{"compound": "trigonal Te", "space_group": "P3121", "system": "-3% uniaxial strain along [1-100]", "method": "PET-OMat-S+D3(BJ) (machine-learned potential)", "average volume per atom [A^3/atom]": 32.5, "observed": "unstrained Te (P3121): volume 34.00 Å³/atom (diffraction)"}
{"compound": "In6PAs4Sb", "space_group": "R3", "method": "HSE06", "calculated direct gap E_g,dir [eV]": 0.304}
{"compound": "AlB3N2P2", "space_group": "Cm", "method": "GFN1-xTB (tight binding)", "average volume per atom [A^3/atom]": 10.5}
{"compound": "ordered IrGe0.25Si0.75", "space_group": "Pm", "system": "fixed Pt4GeSi3 cell", "method": "PBE", "DOS near E_F (about ±0.2 eV) [states/eV per atom]": 0.576}
{"compound": "zinc-blende BP", "space_group": "F-43m", "method": "PBEsol", "arithmetic mean of the Voigt and Reuss shear moduli [GPa]": 163.6, "E_VRH [GPa]": 371.1, "C11 [GPa]": 346.0, "C12 [GPa]": 80.73, "C44 [GPa]": 188.2, "observed": "shear modulus 136 GPa, Young's modulus 324 GPa, C11 315 GPa (cubic, single crystal, 298 K), C12 100 GPa (zincblende, 298 K, Brillouin scattering), C44 160 GPa (zincblende, 298 K, Brillouin scattering)"}
{"compound": "NaZnAs", "space_group": "P4/nmm", "system": "+0.75% biaxial strain in the (001) plane", "method": "HSE06@PBE", "calculated E_g [eV]": 1.26}
{"compound": "ZnAl", "space_group": "Cm", "system": "ε_biax = -1% in the (001) plane", "method": "PBE", "DOS near E_F (about ±0.2 eV) [states/eV per atom]": 0.325, "E(ε) − E(0) [meV/atom]": 1.473, "average in-plane stress (tensile positive) [GPa]": -1.175}
{"compound": "LaCuOSe", "space_group": "P4/nmm", "system": "-1% uniaxial strain parallel to [100]", "method": "PBEsol", "lowest Γ-point phonon frequency excluding acoustic modes (imaginary reported as negative) [cm-1]": 60.47, "average high-frequency dielectric constant": 8.272, "directionally averaged long-wavelength refractive index": 2.876}
{"compound": "Ba2LaCu2TaO8", "space_group": "P4/mmm", "method": "r²SCAN", "lattice parameter a [Å]": 3.973, "lattice parameter c [Å]": 12.06, "ρ [g/cm3]": 7.410, "nearest-neighbor distance averaged over all atoms [Å]": 2.146, "observed": "a = 3.967, c = 12.052 Å (diffraction)"}
{"compound": "NbTaN2", "space_group": "P-6m2", "method": "SCAN", "remark": "doubtful: it includes the strain energy of another functional's geometry", "formation energy per atom [eV atom⁻¹]": -1.26}
{"compound": "ordered Zr0.5Ti0.5N", "space_group": "P-6m2", "system": "ε_biax = +1.5% in the (0001) plane", "method": "r²SCAN", "average volume per atom [A^3/atom]": 11.1}
{"compound": "ordered Ta0.5Nb0.5C", "space_group": "Imma", "method": "SevenNet-0 (machine-learned potential)", "average volume per atom [A^3/atom]": 11.3}